{"formula": "HfP", "sg": "Fm-3m, no. 225", "xc": "WC", "average DOS within approximately ±0.2 eV of the Fermi level [states/eV per atom]": 0.414, "average band velocity magnitude at EF [10⁵ m/s]": 8.845}
{"formula": "AuAg", "sg": "P-6m2, no. 187", "xc": "DFT-PBE", "unit-cell parameter a [Å]": 2.936, "c lattice constant [Å]": 4.797}
{"formula": "B20 CoSi", "case": "Al_Si defect, 1 in 16", "xc": "DFT-PBE", "remark": "doubtful", "net spin magnetization integrated over the cell [μ_B]": 0.355, "maximum local spin moment [μ_B]": 0.031}
{"formula": "Y2Ge2Te5", "sg": "P-3m1", "case": "Al substituting for Ge, 1 in 8", "xc": "DFT-r2SCAN", "remark": "doubtful: the moment doesn't fit the electron count, so bands are partly filled on this k-mesh", "net spin magnetization integrated over the cell [μ_B]": 0.774, "maximum local spin moment [μ_B]": 0.197}
{"formula": "ordered Al0.5Ga0.5As", "sg": "Cm, no. 8", "case": "Hg_Ga defect (site 3 of 3), 1 in 9", "xc": "DFT-HSE06", "remark": "doubtful", "net spin magnetization integrated over the cell [μ_B]": 1}
{"formula": "(111)-oriented fluorite CdF2 surface", "sg": "Fm-3m, no. 225", "case": "12.7 Å film", "xc": "DFT-PBEsol", "E_vac − E_CBM [eV]": 5.38, "lab value": "CdF2 (fluorite, Fm-3m): electron affinity 4 eV (single crystal, photoemission yield)"}
{"formula": "Cr2SbTe", "sg": "P-6m2, no. 187", "xc": "DFT-HSE06", "maximum local spin moment [μ_B]": 3.672}
{"formula": "zinc-blende AlAs", "xc": "GFN1-xTB (tight binding)", "atomic volume [A^3/atom]": 21.7, "lab value": "volume 22.67 Å³/atom (diffraction)"}